{"formula": "cuprite (red copper oxide)", "case": "+4.5% uniaxial deformation along [110]", "xc": "PBE+D4", "volume [Å³/atom]": 12.9, "experimental value": "unstrained Cu2O (Pn-3m): volume = 12.96 Å³/atom (diffraction)"}